First-principles data

At the GGA-PBEsol level, Cs2LiAsBr6 (P4/mmm) (remark: doubtful) shows an electronic DOS in a window of about ±0.2 eV centered on the Fermi energy of 0.162 states/eV per atom.
According to GGA-PBEsol, Ga<sub>2</sub>AlN<sub>3</sub> (No. 8) (uniaxial ε_[100] = +3%, ε<sub>⊥</sub> = 0) has a calculated band gap of 2.22 eV. In the lab, Ga2AlN3 (alloy, P63mc) shows a band gap of 4.09 eV (film, photoluminescence peak).
At the SevenNet-l3i5 (machine-learned potential) level, cubic ZrO2 (Fm-3m) shows a longitudinal sound speed in the polycrystalline material of 7.712 km s⁻¹, a transverse sound velocity v<sub>t</sub> of the polycrystalline aggregate of 3.947 km s⁻¹ and a Debye characteristic temperature from elastic data of 585.3 K. In the lab, ZrO2 (phase not stated) shows a longitudinal speed of sound of 7020 m/s, or 7.02 km/s (ceramic, sample density 5.70 g/cm3) and a transverse speed of sound of 3660 m/s (ceramic, sample density 5.70 g/cm3).
At the DFT-LDA level, ScGe<sub>2</sub>InTe<sub>5</sub> (No. 156) shows a volume per atom of 27.3 Å3/atom.